Computed values

Crystal & Space group & System & Theory & Remark & Result & experiment \\
\hline
ZrCuSn & No. 186 & (0001) in-plane biaxial strain of +1.5% & r2SCAN meta-GGA & without LO-TO splitting & highest phonon wavenumber at q = 0 (without LO–TO splitting) 197 cm^-1 & - \\
OsAlO$_{4}$ & No. 14 & - & CHGNet 0.3.0 (machine-learned potential) & - & lowest ω$_{opt}$(Γ) (< 0 if imaginary) 98.20 cm^-1 & - \\
matlockite-type BaFI & No. 129 & - & GGA-PBEsol & - & atomic volume 28.0 Å^3/atom & volume 28.74 Å³/atom (diffraction) \\
BaMg$_{2}$As$_{2}$O$_{8}$ & No. 148 & - & GGA-PBEsol & - & computed minimum direct band gap 3.661 eV & - \\
K$_{2}$SeCl$_{4}$ & No. 139 & - & vdW-DF2 & - & atomic volume 30.7 Å^3/atom & - \\
VPd2Pt & P4/mmm & - & r2SCAN meta-GGA & - & mean density of states in a window of roughly ±0.2 eV centred on E$_{F}$ 0.866 states/eV per atom; average electron speed at the Fermi level 2.882 10⁵ m/s; spin polarization P close to the Fermi level 66.80 %; largest single-site spin moment (m$_{max}$) 1.708 μB & - \\
Ga$_{5}$PAs$_{3}$Sb & No. 160 & - & r2SCAN meta-GGA & - & crystal density 5.152 g/cm^3; nearest-neighbor distance averaged over all atoms 2.445 angstrom; unit cell dimension a 4.044 angstrom; lattice parameter c 49.58 angstrom; average Ga-site bond length (4 nearest neighbors) 2.479 angstrom & - \\
CuCd & No. 62 & - & HSE06 hybrid DFT & - & heat of formation 0.01 eV atom⁻¹ & - \\
PbSbO$_{2}$Br & No. 63 & - & GGA-PBEsol & - & mean electronic dielectric constant ε$_{∞}$ 6.436; direction-averaged n(0) 2.537 & - \\
CsNa2Bi & Fm-3m & - & SOGGA & - & lowest ω$_{opt}$(Γ) (< 0 if imaginary) 53.42 cm^-1 & - \\
Li$_{2}$TlAlSe$_{4}$ & No. 82 & (001) in-plane biaxial strain of -1% & r2SCAN meta-GGA & - & unit cell dimension a 5.888 angstrom; lattice parameter c 11.55 angstrom; crystal density 4.656 g/cm^3; nearest-neighbor distance averaged over all atoms 2.465 angstrom; distance from lithium to the closest atom in its first coordination shell 2.527 angstrom; longest center-to-vertex distance in the Li coordination polyhedron 2.556 angstrom & - \\
Ir$_{5}$Pt$_{3}$ & No. 123 & under an applied pressure of 7.5 GPa & r2SCAN meta-GGA & - & lowest ω$_{opt}$(Γ) (< 0 if imaginary) 52.57 cm^-1 & - \\
AgCuHgSnS$_{4}$ & No. 82 & - & AM05 & doubtful: it includes the strain energy of another functional's geometry & heat of formation -0.24 eV atom⁻¹ & - \\
PtNO$_{2}$F$_{6}$ & No. 65 & under an applied pressure of 3 GPa & rVV10 & - & magnetic moment 0.10 μB per atom & - \\
CaRhAlSi$_{2}$ & No. 119 & - & r2SCAN meta-GGA & - & crystal density 4.433 g/cm^3; nearest-neighbor distance averaged over all atoms 2.560 angstrom; unit cell dimension a 3.992 angstrom; lattice parameter c 10.63 angstrom; average Rh-site bond length (4 nearest neighbors) 2.473 angstrom & - \\
RaCd2P2 & P-3m1 & - & GGA-PBEsol & - & compression modulus 56 GPa & - \\
Na$_{2}$YKI$_{5}$Br & No. 1 & - & GGA-PBEsol & - & heat of formation -1.59 eV atom⁻¹ & - \\
Sc$_{3}$ZnAlIn & No. 139 & - & HSE06 hybrid DFT & - & computed E$_{gap}$ 0.00 eV & - \\
BaMgAg$_{2}$V$_{2}$O$_{8}$ & No. 147 & uniaxially strained by +0.75% along [1$\bar{1}$00] & PET-OMAD-S (machine-learned potential) & without LO-TO splitting & highest phonon wavenumber at q = 0 (without LO–TO splitting) 857 cm^-1 & - \\
MgCdZn2Te4 & Amm2 & - & GGA-PBEsol & - & heat of formation -0.49 eV atom⁻¹ & - \\
calcium pyroantimonate (Ca$_{2}$Sb$_{2}$O$_{7}$) & No. 12 & - & HSE06 hybrid DFT & - & computed E$_{gap}$ 4.32 eV & Ca2Sb2O7 (weberite, Imma): band gap 3.9 eV \\
Ca$_{2}$CrMoO$_{8}$ & No. 119 & - & GGA-PBEsol & - & CBM effective mass 1.72 m0 & - \\
BaSrAgBi & No. 216 & under an applied pressure of 2 GPa & r2SCAN meta-GGA & - & lowest ω$_{opt}$(Γ) (< 0 if imaginary) 58.60 cm^-1 & - \\
In$_{2}$PAs & No. 115 & - & PET-OMAD-S (machine-learned potential) & - & atomic volume 26.8 Å^3/atom & - \\
Pd3Au3Cu3In2Sn & P-1 & - & HSE06 hybrid DFT & - & atomic volume 16.3 Å^3/atom & - \\
Cs4BaSr3Bi4 & I-42m & -0.8% biaxial strain in the (001) plane & PET-OMat-S (machine-learned potential) & - & atomic volume 52.5 Å^3/atom & - \\
Cs$_{2}$TeCl$_{4}$I$_{2}$ & No. 87 & - & GGA-PBEsol & - & atomic volume 35.8 Å^3/atom & - \\
D1a WNi$_{4}$ & - & uniaxially strained by -2.4% along [110] & r2SCAN meta-GGA & - & lowest ω$_{opt}$(Γ) (< 0 if imaginary) 180.2 cm^-1 & - \\
MgCd2SSe2 & P3m1 & - & LAK & - & computed minimum direct band gap 1.651 eV & - \\
InAlB2P4 & Pmm2 & at 5 GPa & DFT-LDA & - & lowest ω$_{opt}$(Γ) (< 0 if imaginary) 73.07 cm^-1 & - \\
HfTa$_{2}$Ge$_{2}$Si$_{4}$ & No. 21 & - & GGA-PBEsol & - & compression modulus 171 GPa & - \\
Al2GaInSb4 & P-4m2, tetragonal & - & r2SCAN meta-GGA & without LO-TO splitting & highest phonon wavenumber at q = 0 (without LO–TO splitting) 328 cm^-1 & - \\